BaSrRu2O6 (Amm2) by PBEsol -> lattice constant a 7.450 Å, lattice constant b 3.240 Å, lattice constant c 10.28 Å, density 7.000 g/cm³, mean distance to the nearest neighbour 2.106 Å
InAlN2 (Pm), Pm ordering, 56% unlike pairs by PBEsol (remark: doubtful: the cells may differ in a second way, such as a distortion that only some of them made, so their differences needn't come from the stated change) -> calculated band gap 1.15 eV [experimental value: Al0.5In0.5N (alloy, wurtzite, P63mc): optical gap 2.56 eV (film, sputtered on sapphire, degenerate n-type 10^20-10^21 cm-3, Burstein-Moss shifted)]
GeIn2S2Te2 (R3m) by rVV10 -> density 5.454 g/cm³, mean distance to the nearest neighbour 2.764 Å, lattice constant a 3.788 Å, lattice constant c 45.68 Å, mean distance from the In site to its first shell of neighbours 2.927 Å
SnSSe (P3m1), in the unit cell of GeSSe by MACE-MPA-0+D3(BJ) (machine-learned potential) -> bulk modulus 64 GPa
PtFe2Ru (P4/mmm), uniaxial strain ε = +0.8% along [110] by PBEsol -> lattice constant a 3.842 Å, lattice constant c 3.469 Å, density 13.23 g/cm³, mean distance to the nearest neighbour 2.588 Å, shortest distance from Ru to its first shell of neighbours 2.588 Å, longest distance from Ru to its first shell of neighbours 2.725 Å
nickel niobate (P-1) by PBEsol -> density 5.199 g/cm³, mean distance to the nearest neighbour 1.842 Å, lattice constant a 4.974 Å, lattice constant b 7.367 Å, lattice constant c 9.142 Å, mean distance from the Nb site to its first shell of neighbours 1.873 Å
manganese silicon nitride (Pna21), (001) in-plane biaxial strain of +1.2% by PBEsol -> volume 10.5 Å³/atom [experimental value: unstrained MnSiN2 (Pna21): volume 10.89 Å³/atom (diffraction)]
ReZrB4 (P-6m2) by r2SCAN+rVV10 (remark: doubtful: it includes the strain energy of another functional's geometry) -> formation energy -0.37 eV/atom